Calculated properties

| formula | symmetry | system | theory | remark | calculated E_g (direct) [eV] | experimental value |
|---|---|---|---|---|---|---|
| GeSnO2 | P4mm, #99 | - | rev-vdW-DF2 | - | 1.993 | - |
| SiO2 | C2, #5 | - | WC | - | 6.392 | SiO2 (P42/mnm): optical gap 8.75 eV (single crystal, 290 K, optical absorption threshold) |
| cubic ZnTe | - | biaxially strained by -1% in the (110) plane | r²SCAN+D3(BJ) | - | 1.959 | unstrained ZnTe (sphalerite, F-43m): band gap 2.25 eV (at Γ) |
| In3GaAl2N6 | Cm, #8 | biaxially strained by -1% in the (100) plane | PBE+D3 | - | 0.839 | - |
| BaSrZr2O6 | Amm2 | - | PBE | - | 3.440 | - |
| ScY2AlO6 | R3, #146 | - | HSE03 | - | 6.015 | - |
| beta-Y2Si2O7 | C2/m, #12 | +1.6% axial strain in the [001] direction | PBE | - | 4.903 | - |
| h-BN | - | +1% (0001) biaxial strain, out-of-plane dimension fixed | HSE06@PBE | - | 4.717 | BN (hexagonal (h-BN), P63/mmc): smallest direct gap 6.4 eV (film, 300 K, photocurrent spectroscopy) |
| BaSrTi2O6 | Pmm2, #25 | - | HSE06 | - | 3.646 | BaSrTi2O6 (alloy, Pm-3m): smallest direct gap 3.96 eV (film, optical transmittance) |
| Pb6S3Se2Te | P2/m | - | PBE0 | doubtful: the step to a band edge, which was taken from another method's bands, may not hold here | 1.103 | - |
| Ga4TeSeS2 | - | free-standing 2D crystal, biaxially strained in plane by +4% | LDA | - | 1.309 | - |
| BiSbSe3 | - | free-standing 2D crystal | PBE | - | 0.903 | - |
| ZnO | P6_3/mmc, #194 | - | GW (G0W0@PBE) | - | 1.890 | ZnO (adamantine, P63mc): band gap 3.3 eV (300 K) |
| Mg3SSeTe | P3m1, #156 | under 2 GPa | MS2 | - | 2.091 | - |
| rock-salt AgBr | Fm-3m | - | GW (G0W0@LDA) | - | 3.925 | AgBr (phase not stated): smallest direct gap 4.44 eV (4.2 K, exciton peak plus binding energy, optical absorption) |
| Hf2SnSiO8 | Cmm2, #35 | biaxially strained by +1.5% in the (010) plane | HSE06@PBE | - | 4.251 | - |
| ZrTiO4 | P-4m2, #115 | under 4 GPa | GW (G0W0@LDA) | - | 3.950 | ZrTiO4 (alloy, Pbcn) at ambient pressure: band gap 3.65 eV (diffuse reflectance at room temperature) |
| InSe | - | free-standing 2D crystal, biaxially strained in plane by +0.5% | HSE06 | - | 2.187 | - |
| In3GaTe2S2 | P3m1 | +0.75% biaxial strain in the (0001) plane | PBE+D3 | - | 0.481 | - |
| wurtzite GaN | - | - | HSE06+D3(BJ) | - | 2.972 | band gap 3.4 eV (hexagonal) |
| SiGe3 | P-4m2 | +1.2% biaxial strain in the (001) plane | WC | doubtful: the gap is so narrow that the bands may be crossed or inverted | 0.389 | - |
| YSc4In2N7 | R3m, #160 | -3% (11-20) biaxial strain, out-of-plane dimension fixed | AM05 | - | 1.209 | - |
| Ge3SiO8 | Cmmm | +1.5% biaxial strain in the (001) plane | PBE | - | 1.679 | - |
| ScInGa2O6 | R3 | - | HSEsol | - | 4.535 | - |